Simulation summary

Bi5As3Se12 [Pm] / PET-OMAD-S (machine-learned potential) (remark: doubtful: it relaxed to a cell whose proportions differ from the given one's by over 8%) / highest zone-centre vibration of the computed cell 235.9 cm⁻¹ / energy of mixing from Bi2Se3 and As2Se3 in the Pnma structure 26.86 meV/atom
Ta-Pt-Ni compound Ta4PtNi, (101)-oriented slab, ≈8-Å-thick layer / LDA / density of states within about 0.2 eV of the Fermi level 0.960 states/eV per atom
hafnium zirconium tantalum silicide (HfZrTa2Si2) [I4mm], (100)-oriented surface, 9.5 Å thick film / PET-OMat-S (machine-learned potential) / surface energy 2.29 J/m2
Si5C3 [P3m1], neutral silicon vacancy defect (Vac_Si) (site 3 of 5), 32-atom simulation cell / r2SCAN / largest shift of a host atom 0.406 Å
Ba2Sr6Mg [Immm] / PET-MAD-S 1.6 (machine-learned potential) / shear modulus (Hill average) 6.70 GPa / Young's modulus (Hill average) 17.24 GPa / highest zone-centre vibration of the computed cell 113.4 cm⁻¹ / energy of mixing from Ba8Mg and Sr8Mg in the I4/mmm structure 9.256 meV/atom / Poisson's ratio (Hill average) 0.288 / longitudinal speed of sound in a polycrystal 2.793 km/s
zirconium iron germanide (ZrFe3Ge2) [P63/mmc], ruthenium atom occupying an iron lattice site (Ru_Fe) (14-fold site), substituted fraction x = 1/18 / PBEsol / density of states within about 0.4 eV of the Fermi level 0.681 states/eV per atom / spin polarisation near the Fermi level -12.28 % / net spin moment of the cell 24.64 μB / largest spin moment on one atom 2.594 μB
Nb-Co-Al compound NbCo6Al5 [Cmmm], neutral cobalt vacancy defect (Vac_Co) (next to 7 Al, 6 Co and 1 Nb), 36-atom host supercell, chemical potentials taken from the elemental phases / PBEsol / formation energy 1.10 eV
AsNbO4 [P-1], atomically thin sheet, number of layers: 2 / HSE06+D3 / computed smallest direct gap 4.308 eV
Hf-Au-Cu-Zn compound HfAuCuZn [F-43m], (110)-oriented surface, 6.7 Å thick film / PBEsol / surface energy 1.73 J/m2
Tl2HfCl4IBr [Cm] / r2SCAN / bulk modulus 14 GPa
Pb4S2SeTe [R-3m] / r2SCAN+rVV10 (remark: doubtful) / electron effective mass 0.15 m_e
Ti-V-Cr compound Ti3V5Cr16 [P-43m] / PBEsol / volume 12.4 Å³/atom
Ru-Ag-Cu compound RuAgCu2, (11-20)-oriented slab, roughly 8 Å in thickness, outermost Ag sites occupied by Pt / PBEsol / mean distance to the nearest neighbour 2.464 Å / height between the outermost atoms 6.819 Å / distance from a replaced site to the nearest atom of the rest of the film 2.533 Å
ScAl2Si2 [P-3m1], (0001) surface, 6.2 Å film / r2SCAN / mean distance to the nearest neighbour 2.516 Å / distance between the film's outermost nuclei 4.244 Å / shortest distance between two atoms 2.409 Å
potassium cadmium tin sulfide (K2CdSnS4) [C2], (100)-oriented surface, 10.6 Å thick film / LDA / computed band gap 1.71 eV [lab value: bulk K2CdSnS4 (monoclinic): band gap 2.2 eV]
Sc-Pd compound Sc3Pd2 [P4/mmm], (110)-oriented surface, 9.2 Å thick film / HSE06 / work function 3.36 eV
iron cobalt nitride (Fe3CoN4) [P-43m] / RPA@r2SCAN / formation energy 0.12 eV/atom
Mo2Re2S5TeSe2 [Pm] / HSE06+D3(BJ) / density of states within about 0.4 eV of the Fermi level 0.309 states/eV per atom / energy of mixing from Mo2Re2S5Te3 and Mo2Re2S5Se3 in the Pm structure 12.77 meV/atom
Nb-Co-Al compound Nb3Co8Al [P3m1], neutral niobium on the cobalt site (Nb_Co) (site 1 of 4), 36-atom simulation cell / r2SCAN / density of states within about 0.4 eV of the Fermi level 1.024 states/eV per atom / spin polarisation near the Fermi level -30.38 % / net spin moment of the cell 36.72 μB / largest spin moment on one atom 1.753 μB
titanium arsenide (Ti4As3) [I-43d], neutral native arsenic interstitial (As_i), As-rich case, periodic cell with 28 atoms / PET-OMat-S (machine-learned potential) / formation energy 4.59 eV
Cs2SnCl6 (cesium chlorostannate) [P-3m1], (10-10)-oriented surface, 12.5 Å thick film / HISS / computed smallest direct gap 4.926 eV [lab value: bulk Cs2SnCl6 (Fm-3m): optical gap 4.89 eV (powder, diffuse reflectance)]
Cd2Zn2S3Se [P3m1], neutral xenon at an interstitial site (Xe_i), 32-atom host supercell, chemical potentials taken from the elemental phases / r2SCAN / formation energy 5.53 eV
IrSbS [Pca21], (010)-oriented surface, 18.1 Å thick film / HSE06 / ionization potential 5.21 eV
SrMgPdSi2 [I-4m2], neutral Pd vacancy, 25-atom cell / r2SCAN / density of states within about 0.4 eV of the Fermi level 0.310 states/eV per atom
SrMg3La2 [P4/mmm] / MACE-MPA-0 (machine-learned potential) / elastic constant C44 27.68 GPa / Poisson's ratio (Hill average) 0.256 / longitudinal speed of sound in a polycrystal 3.924 km/s / transverse speed of sound in a polycrystal 2.249 km/s / elastic Debye temperature 232.5 K
manganese tungsten nitride (MnWN2) [P63/mmc], chromium atom occupying a tungsten lattice site (Cr_W), substituted fraction x = 1/8 / PBEsol+DMFT / largest lasting moment of a d shell in the paramagnet 3.243 μB / largest instantaneous moment of a d shell 3.550 μB
magnesium cadmium mercury sulfide (Mg3Cd2HgS6) [P3m1], gallium atom occupying a mercury lattice site (Ga_Hg), substituted fraction x = 1/4 / PET-OMat-S (machine-learned potential) / substitution energy -0.83 eV
zirconium vanadium nitride (Zr2VN3) [Immm], (010)-oriented surface, 4.5 Å thick film / r2SCAN (remark: doubtful) / work function 2.47 eV
Mg4ScRh5 [P4/mmm], (110) surface, 8.8 Å film / PBEsol / work function 4.24 eV
Sc-Rh-Zn-Ga compound Sc2Rh4ZnGa [P4/mmm] / r2SCAN / density of states within about 0.4 eV of the Fermi level 0.312 states/eV per atom
Y4AsSe3 [Pm-3m], phosphorus atom occupying a selenium lattice site (P_Se), substituted fraction x = 1/12 / PET-MAD-S 1.6 (machine-learned potential) / substitution energy -0.03 eV
Nb-Mo-Pt-Cu compound NbMo4Pt2Cu [P-4m2], manganese atom occupying a copper lattice site (Mn_Cu), substituted fraction x = 1/4 / PBEsol+DMFT / largest lasting moment of a d shell in the paramagnet 2.771 μB / largest instantaneous moment of a d shell 3.128 μB